crystal; space group; method; remark; ΔH_f [eV/atom]; observed
gamma-CsPbI3; -; PET-MAD-S 1.6 (machine-learned potential); -; -1.36; formation enthalpy -538.9 kJ/mol (solution calorimetry in DMSO)
orthorhombic SrCaMgP2; Cmc21, No. 36; DFT (LDA); doubtful: it includes the strain energy of another functional's geometry; -1.13; -